First-principles data

[B3PW91] orthorhombic F3 K1 Mn1 (Pnma, No. 62), O_F center (3-fold site), doped with 8.33% oxygen (remark: not the ground state): calculated widest band gap in the vicinity of the Fermi level = 1.691 eV, calculated energy gap between occupied and unoccupied states = 1.586 eV, net magnetic moment of the simulation cell (spin only) = 19 μB, maximum local spin moment = 4.631 μB
[HSE06 hybrid DFT] rhombohedral Al2 S5 Se1 Zn3 (R3, No. 146), neutral Al_Zn center, 33-site supercell: calculated widest band gap in the vicinity of the Fermi level = 3.217 eV, calculated energy gap between occupied and unoccupied states = 0.000 eV
[DD-r2SCANH] thortveitite-type In2Si2O7, vanadium substituting for In, 1 out of 6: calculated widest band gap in the vicinity of the Fermi level = 5.610 eV, calculated energy gap between occupied and unoccupied states = 5.610 eV, net magnetic moment of the simulation cell (spin only) = 2 μB, maximum local spin moment = 1.710 μB
[HSE06 hybrid DFT] tetragonal Ga1 In1 O6 W1 (P-42_1m, No. 113): calculated widest band gap in the vicinity of the Fermi level = 3.030 eV, calculated energy gap between occupied and unoccupied states = 3.030 eV
[HISS] tetragonal Ag1 La5 Se8 (I-4, No. 82): calculated widest band gap in the vicinity of the Fermi level = 2.457 eV, calculated energy gap between occupied and unoccupied states = 2.457 eV
[r2SCAN meta-GGA] monoclinic Cl2 I4 Rb2 Th1 (C2/m, No. 12), neutral V_Th center, 36-site supercell: calculated widest band gap in the vicinity of the Fermi level = 1.935 eV, calculated energy gap between occupied and unoccupied states = 1.935 eV
[HSE06 hybrid DFT] tetragonal Br5 Cl1 Rb2 Zr1 (I4mm, No. 107), neutral Cl_Br center (1-fold site), 36-site supercell: calculated widest band gap in the vicinity of the Fermi level = 3.864 eV, calculated energy gap between occupied and unoccupied states = 3.864 eV
[rSCAN] orthorhombic O2 Si1 (Pmma, No. 51): calculated widest band gap in the vicinity of the Fermi level = 6.143 eV, calculated energy gap between occupied and unoccupied states = 6.143 eV; vs measured: O2 Si1 (phase not stated): band gap = 9.0 eV (300 K)
[HSE06 hybrid DFT] triclinic As5 Ga7 P1 Sb1 (P1, No. 1), Si_Ga center (site 3 of 7), 1 out of 14: calculated widest band gap in the vicinity of the Fermi level = 0.962 eV, calculated energy gap between occupied and unoccupied states = 0.000 eV
[HSE06 hybrid DFT] monoclinic Bi2 Cs2 Pd1 (C2/c, No. 15), Ba_Cs center (18-fold site), 1 out of 12: calculated widest band gap in the vicinity of the Fermi level = 0.855 eV, calculated energy gap between occupied and unoccupied states = 0.000 eV
[SCAN0] Gd2Ti2O7 (Fd-3m): calculated widest band gap in the vicinity of the Fermi level = 5.532 eV, calculated energy gap between occupied and unoccupied states = 5.532 eV, maximum local spin moment = 6.860 μB; vs measured: band gap = 3.5 eV (cubic pyrochlore), ordered moment = 6.7 μB (for Gd, give or take 0.1, the largest, on the ordered three quarters of sites, at 0.03 K, by neutron diffraction, on a powder)
[HSE06 hybrid DFT] rhombohedral H1 In1 K1 Sb1 (R3m, No. 160), neutral V_Sb center, 52-site supercell: calculated widest band gap in the vicinity of the Fermi level = 0.853 eV, maximum local spin moment = 0.077 μB
[HSE06 hybrid DFT] rock-salt SrO, Se_O center, 1 out of 16: calculated widest band gap in the vicinity of the Fermi level = 4.354 eV, calculated energy gap between occupied and unoccupied states = 4.354 eV; vs measured: undoped SrO (Fm-3m): band gap = 5.7 eV
[WC] InGa4P3As2 (I-4m2): calculated widest band gap in the vicinity of the Fermi level = 0.752 eV, calculated energy gap between occupied and unoccupied states = 0.752 eV
[HSE06 hybrid DFT] cubic ZnTe, Sn_Zn center, 1 out of 16: calculated widest band gap in the vicinity of the Fermi level = 1.156 eV, calculated energy gap between occupied and unoccupied states = 1.156 eV; vs measured: undoped ZnTe (F-43m): band gap = 2.26 eV (bulk)
[r2SCANh] tetragonal Cl4 O1 W1 (I4, No. 79), vanadium substituting for W, 1 out of 5: calculated widest band gap in the vicinity of the Fermi level = 1.580 eV, calculated energy gap between occupied and unoccupied states = 0.645 eV, net magnetic moment of the simulation cell (spin only) = 1 μB, maximum local spin moment = 0.216 μB
[HSE06 hybrid DFT] Cd2Hg2Se3Te (P1), neutral Se vacancy (site 1 of 3), 32-atom cell: calculated widest band gap in the vicinity of the Fermi level = 1.070 eV, calculated energy gap between occupied and unoccupied states = 1.070 eV
[HSE06 hybrid DFT] orthorhombic Ag2 O4 Se1 (Fddd, No. 70), Li_Ag center, 1 out of 8: calculated widest band gap in the vicinity of the Fermi level = 2.291 eV, calculated energy gap between occupied and unoccupied states = 2.291 eV
[MS1] Cs2Hg3Sn2S8 (P-1), Al substituting for Hg (3-fold site), 1 in 6: calculated widest band gap in the vicinity of the Fermi level = 1.867 eV, calculated energy gap between occupied and unoccupied states = 0.000 eV
[HSE06 hybrid DFT] eulytite (Bi4Si3O12), W_Bi center, 1 out of 8 (remark: doubtful): calculated widest band gap in the vicinity of the Fermi level = 2.843 eV; vs measured: undoped Bi4Si3O12 (I-43d): optical gap = 4.35 eV (single crystal, transmission cut-off wavelength)
[HSE06 hybrid DFT] rhombohedral In3 N7 Sc2 Y2 (R3m, No. 160), neutral V_In center (site 1 of 3), 42-site supercell (remark: doubtful: the moment doesn't fit the electron count, so bands are partly filled on this k-mesh): calculated widest band gap in the vicinity of the Fermi level = 1.844 eV, calculated energy gap between occupied and unoccupied states = 0.000 eV, net magnetic moment of the simulation cell (spin only) = 2.5 μB, maximum local spin moment = 0.489 μB
[PBEsol+D3] CdC4N2H4Cl2 (C2/m): calculated widest band gap in the vicinity of the Fermi level = 2.481 eV, calculated energy gap between occupied and unoccupied states = 2.481 eV
[HSE06 hybrid DFT] triclinic As2 Ga7 In1 Sb6 (P1, No. 1): calculated widest band gap in the vicinity of the Fermi level = 0.673 eV, calculated energy gap between occupied and unoccupied states = 0.673 eV
[B3LYP] tetragonal Ag2 Cu1 P1 S4 (I-4, No. 82): calculated widest band gap in the vicinity of the Fermi level = 2.698 eV, calculated energy gap between occupied and unoccupied states = 2.698 eV